| Crystal | Symmetry | System | Functional | Remark | Result | experiment |
|---|---|---|---|---|---|---|
| LuScCu2O2Se2 | P4mm | -4.5% strain applied along the [110] axis | r2SCAN | - | directionally averaged hole effective mass (harmonic mean) 0.575 m_e; median optical excitation energy 5.601 eV; energy relative to the unstrained structure 15.80 meV/atom; uniaxial stress σ (positive in tension) -7.463 GPa | - |
| Ga5N2PAs2 | R3m | - | MACE-MPA-0 (machine-learned potential) | without LO-TO splitting | maximum zone-center phonon frequency (no LO-TO splitting) 543 1/cm | - |
| Mg2YBiO6 | R3 | - | RPA@r2SCAN | - | formation energy from the elements -2.53 eV per atom | - |
| Eu3SnZnTe5 | R3m | - | PET-OMat-S (machine-learned potential) | - | wavenumber of the lowest-lying optical phonon at the Brillouin zone centre (negative if imaginary) 14.84 1/cm | - |
| LaLuAl2O6 | P4/mmm | - | r2SCAN0 | - | theoretical minimum direct band gap 6.051 eV | - |
| LuAgO2 | P63/mmc | +2.25% shear strain between [0001] and [1-100] | HSE06 | - | mean distance to the closest neighbouring atom 2.111 Å; shortest Lu–neighbor distance in the first coordination shell 2.243 Å; longest Lu–neighbour distance in the first coordination sphere 2.243 Å | - |
| ordered ScPSe1.5Te1.5 | Pm | at 4 gigapascals | evGW0@r2SCAN | doubtful | theoretical minimum direct band gap 0.425 eV | - |
| IrRuRh4Ni2Al8 | Imm2 | - | PET-OMat-S (machine-learned potential) | - | atomic volume 13.2 Å³/atom | - |
| Ti8C2N3 | C2/m | at 6 GPa | r2SCAN | - | lattice parameter a 10.40 Å; cell parameter along the b axis 5.993 Å; lattice parameter c 5.123 Å; density 4.968 g/cc; mean distance to the closest neighbouring atom 2.073 Å; shortest C–neighbor distance in the first coordination shell 2.084 Å | - |
| LiTiRhGe | F-43m | - | LDA | - | formation energy from the elements -0.78 eV per atom | - |
| SnInBiTe4 | - | sheet, +1% uniaxial strain along a shortest lattice vector | PBEsol | doubtful | conduction band minimum below the vacuum level 4.91 eV | - |
| HfZrSnTe6 | P3m1 | +1.6% biaxial strain in the (11-20) plane | r2SCAN+rVV10 | - | (11-20) out-of-plane strain -0.650 % | - |
| FeCo3Zn3O8 | C2/m | - | PBE+U | - | net spin moment 0.14 μB per atom | - |
| PtCu5Al6 | Cmmm | - | MACE-MPA-0 (machine-learned potential) | doubtful: it relaxed to a cell whose proportions differ from the given one's by over 8% | atomic volume 13.5 Å³/atom | - |
| PdInSn | R3m | - | MS-PBEl | doubtful: it includes the strain energy of another functional's geometry | formation energy from the elements -0.24 eV per atom | - |
| WTa5Ti2 | P-4m2 | - | HSE06 | without LO-TO splitting | maximum zone-center phonon frequency (no LO-TO splitting) 260 1/cm | - |
| MnF2 | I4/mmm | - | TM | - | largest atomic spin magnetic moment 4.585 μB | MnF2 (rutile, P42/mnm): ordered moment = 5 μB (for Mn) |
| NiZn2In | P63/mmc | - | PET-OMat-S (machine-learned potential) | - | formation energy from the elements -0.09 eV per atom | - |
| rhombohedral BiFeO3 | - | [0001]–[11-20] shear strain: +3.6% | MACE-MPA-0+D3(BJ) (machine-learned potential) | - | energy relative to the unstrained structure 2.542 meV/atom; τ 1.761 GPa | - |
| ScPt5Sb | P4/mmm | - | WC | - | density of states within about 0.2 eV of the Fermi energy 0.170 states/eV per atom | - |
| CO2 | P42/mnm | - | r2SCAN+D3(BJ) | - | elastic stiffness coefficient c33 18.15 GPa; elastic stiffness coefficient c44 9.87 GPa; Poisson's ratio ν_H in the Hill approximation 0.287 | CO2 (Pa-3): Poisson's ratio = 0.26 (80 K) |
| Lu4FeCd3 | P4/mmm | - | GAM | - | atomic volume 24.3 Å³/atom | - |
| Fe3Zn | I4/mmm | - | MACE-MPA-0 (machine-learned potential) | doubtful: it relaxed to a cell whose proportions differ from the given one's by over 8% | atomic volume 12.2 Å³/atom | - |
| SrAg2SiO3Se | P1 | - | evGW@r2SCAN | - | theoretical minimum direct band gap 2.582 eV | - |
| HfTaTeSSe2 | Pm | +2.4% biaxial strain in the (001) plane | rVV10 | - | atomic volume 25.5 Å³/atom | - |
| Ba2CaN2 | I4/mmm | - | rSCAN | - | theoretical bandgap energy 0.00 eV | - |
| low quartz (SiO2) | - | - | PBEsol+D3(BJ) | - | theoretical bandgap energy 5.78 eV | band gap = 9.0 eV (quartz, approximate) |
| ordered In0.375Ga0.625P0.625As0.375 | Pmm2 | - | MVS | - | theoretical bandgap energy 1.67 eV | - |
| bcc W | - | - | PBEsol+SOC | - | density of states within about 0.4 eV of the Fermi energy 0.474 states/eV per atom | - |
| ordered Hf0.75Zr0.25Fe2 | R3m | - | PBEsol+DMFT | - | theoretical bandgap energy 0.00 eV | - |
| Ti5Ru3 | P4/mmm | - | HSE12s | - | density of states within about 0.2 eV of the Fermi energy 0.557 states/eV per atom | - |
| Ru4NiAl5 | C2/m | - | r2SCAN | - | θ_D from elastic constants 560.6 K | - |